With r²SCAN+SOC, we obtain for WMoC [#164] a V/N of 12.5 A^3/atom. With r²SCAN-L, we obtain for Mo4SiGe [#97] a V/N of 15.0 A^3/atom. With rVV10, we obtain for Li2TeI6 [#148] a V/N of 34.9 A^3/atom. With PET-OMat-S+D3(BJ) (machine-learned potential), we obtain for In2Sb2S3Se3 [#160] (-1% biaxial strain parallel to (0001)) a V/N of 24.0 A^3/atom. Calculations on In6SbAs5 [#8] with HSE yield a V/N of 30.0 A^3/atom. With MS1, we obtain for HfSb2 [#139] a V/N of 22.2 A^3/atom. In the lab, HfSb2 (Pnnm) shows a volume of 24.00 Å³/atom (diffraction). With PET-OMat-S (machine-learned potential), we obtain for ScInN2 [#156] a V/N of 15.3 A^3/atom. With N12, we obtain for LaAuO2 [#166] (+0.5% biaxial strain parallel to (0001)) a V/N of 19.1 A^3/atom.